First-principles data

Within r²SCAN+rVV10, tetragonal MoSrO4 (+3% isotropic strain within the (100) plane) is found to have an average volume per atom of 14.8 Å³ per atom. Experimentally, unstrained MoSrO4 (I41/a) has a volume of 14.59 Å³/atom (diffraction).